First-principles data

Within PBE0@PBE, a 2D form of rhombohedral HfZr2Se6 (space group R-3) (1L) is found to have a computed band gap of 1.91 eV. In experiments on MoSe2 (3-layer polytype, R3m), the optical gap is 1.51 eV (nanostructure, 2 layers, photoluminescence). A 2D form of 3R-MoSe2 (1L) was studied in HSE06@PBE, where its computed band gap equals 2.11 eV. Within MEAM (force field), a (001) slab of rock-salt TiN (slab thickness = 16.8 Å) is found to have a specific surface energy of 1.77 J/m². orthorhombic IrCo5 (space group Cmmm) was studied in DFT (PBEsol), where its magnetic moment per atom equals 1.32 μB per atom. Within DFT (PBEsol), a neutral oxygen monovacancy (next to 2 Ge and 1 Sn) in orthorhombic SnGe2SiO8 (space group Cmmm) (24-atom supercell, referenced to the pure elements) is found to have a formation energy E_f of 3.98 eV. Within DFT (PBEsol), a (001) slab of B20 CoGe (space group P2_13) (slab thickness = 4.6 Å) is found to have a specific surface energy of 1.56 J/m². The (111) surface of Ni3Si (space group Pm-3m) (10.0 Å film) was studied in DFT (PBE), where its DOS near E_F (about ±0.2 eV) equals 0.953 states/eV per atom. Within DFT (PBEsol), a (010) slab of monoclinic Mg3ZnO4 (space group C2/m) (slab thickness = 7.5 Å) is found to have a specific surface energy of 2.11 J/m². A 2D form of hexagonal In2SeS (space group P6_3mc) (3-layer stack) was studied in PBE+D3(BJ), where its cleavage energy equals 0.30 J/m². A neutral oxygen monovacancy in cubic Ba2CoWO6 (space group Fm-3m) (30-atom simulation cell) was studied in DFT (PBEsol), where its avg. 1NN radial relaxation around the defect (+ outward, − inward) equals 0.108 Å and its maximum change in position of a host atom equals 0.167 Å. orthorhombic Ba2HfZrS3O3 (space group Cmmm) was studied in SevenNet-0 (machine-learned potential) (remark: doubtful: the cell and its end members may not have kept one structure), where its mixing energy relative to Ba2HfZrO6 and Ba2HfZrS6 in the P4/mmm structure equals 148.6 meV per atom. tetragonal SrCu2S2 (space group I4/mmm) was studied in BLYP, where its ΔE_f equals -0.90 eV per atom.